Computed values

According to G0W0@r2SCAN, LaAcN2 in Cm has a calculated band gap by G0W0 of 1.48 eV.
At the r²SCAN level, ordered ZrCoGa1.5Al3.5 in Pmm2 shows a formation energy of -0.49 eV/atom.
At the r²SCAN level, CdBe4Te5 in Pmn21 shows a calculated least direct gap of 1.48 eV.
According to r²SCAN, ScNi in Cmcm has a volume of 16.3 Å³/atom. As measured, ScNi (Pm-3m) has a volume of 15.94 Å³/atom (diffraction).
At the r²SCAN level, the (100) facet of Zr2Ti3N6 in C2/m shows a work function of 3.24 eV.
At the LDA level, the (041) facet of MAB phase Mo2AlB2 in Cmmm shows a surface energy of 2.77 J/m2.
At the r²SCAN level, the (101) facet of Ta2Co2AlGe in P-4m2 shows a surface energy of 2.21 J/m2.
At the r²SCAN level, Nd5NSe4 in R-3m shows a formation energy of -1.97 eV/atom.
According to r2SCAN+rVV10, Cs6AlSb3 in P21/m has a bulk modulus of 15 GPa.
According to r²SCAN, the (10-17) facet of BaScS2 in R-3m has a surface energy of 0.66 J/m2.
According to HSE06, RuOsSi4 in Cm has a calculated band gap of 0.18 eV.
At the r²SCAN level, KGa3O5 in Pna21 shows a density of 4.24 g/cm³ and a cohesive energy of 4.66 eV/atom.